Calculated properties

compound, symmetry, case, lab value, theory, volume per atom [Å^3/atom]
MnCoNi6, #123, -, -, MEAM (force field), 11.1
CSi3, #115, -, -, LDA, 14.2
Co2Ag2AlAs, P3m1, +3% uniaxial strain along [0001], -, PET-OMat-S (machine-learned potential), 15.5
Cs4CdNi3F12, #166, -, volume = 16.70 Å³/atom (diffraction), PBE, 17.7
akimotoite (magnesium metasilicate), -, uniaxial strain ∥ [0001]: -2%, unstrained MgSiO3 (R-3): volume = 8.75 Å³/atom (diffraction), rigid-ion Morse (force field), 9.1
GeSi8C3, Cm, -1% uniaxial strain along [001], -, GFN1-xTB (tight binding), 17.1
Li2W2O7 (lithium ditungstate), #2, +2% isotropic strain within the (001) plane, unstrained Li2W2O7 (P-1): volume = 12.26 Å³/atom (diffraction), PET-OMat-S (machine-learned potential), 13.4
L12 Ni3Ge, -, -, -, PBE, 11.4
ScZrC2, R-3m, -, -, PBEsol, 12.6
defect chalcopyrite cadmium gallium telluride, -, -, volume = 31.32 Å³/atom (diffraction), PBE+D3(BJ), 32.2
K4Cl3Br, #166, +2% isotropic strain within the (0001) plane, -, PET-MAD-S 1.6 (machine-learned potential), 32.9
Ti8CN7, #65, +2% isotropic strain within the (001) plane, -, PET-OMat-S (machine-learned potential), 10.0
Ga3Al3P5As, #156, -, -, PET-OMat-S+D3(BJ) (machine-learned potential), 20.6
La2FeAlO6, #123, -, -, CHGNet 0.3.0 (machine-learned potential), 11.7
B1 yttrium arsenide, -, -, volume = 24.21 Å³/atom (diffraction), PET-OMAD-S (machine-learned potential), 23.8
FeMnPdNi, #47, -, -, PBE, 13.2
zinc-blende GaAs, F-43m, -3% biaxial strain in the (001) plane, unstrained GaAs (F-43m): volume = 22.59 Å³/atom (diffraction), r2SCAN, 22.0
TaMoS2Te2, P3m1, at 3 GPa, -, rev-vdW-DF2, 20.9
GaS (gallium(II) sulfide), #216, -, GaS (P63/mmc): volume = 21.57 Å³/atom (diffraction), PBE+D3(BJ), 24.7
Mg2Zn3SeTe4, #44, -, -, revPBE+D3, 28.8
CuAlTe2 (copper aluminum ditelluride), #166, -, -, SevenNet-l3i5 (machine-learned potential), 22.4
elpasolite Cs2NaBiF6, #225, -, volume = 19.40 Å³/atom (diffraction), PBE+U, 19.8
Fe2Co2PtNi, #38, -, -, PBEsol, 11.6
Re, P63/mmc, +2% uniaxial strain along [0001], -, PET-MAD-S 1.6 (machine-learned potential), 14.9
ferric phosphate-II, -, ferromagnetic (001) planes stacked antiferromagnetically, FePO4 (P3121): volume = 13.94 Å³/atom (diffraction), PBEsol, 10.8
Sb3O7F, #65, -, -, PBE, 12.4
In5BP2As4, #1, -, -, PET-OMAD-S+D3(BJ) (machine-learned potential), 24.4
NbWSi2, #47, under 3 GPa, -, r2SCAN, 14.7
Cd5STe4, #160, uniaxial strain ∥ [11-20]: +0.8%, -, PBEsol, 32.3
SnGeSi4, #44, -0.75% isotropic strain within the (001) plane, -, PBEsol, 22.4
Pt, Fm-3m, -, volume = 15.08 Å³/atom (diffraction), PBE, 15.6
LaYAl2O6, #44, +0.5% isotropic strain within the (001) plane, -, PBE, 10.9